DFT results

Experiment gives MoSSe (P3m1) an optical gap of 1.68 eV (film, 1 layer, photoluminescence). Within HSE06+D3(BJ), MoSSe (space group No. 58) is found to have a calculated widest DOS gap near the Fermi level EF of 1.394 eV and a calculated ε(lowest unoccupied) − ε(highest occupied) of 1.394 eV.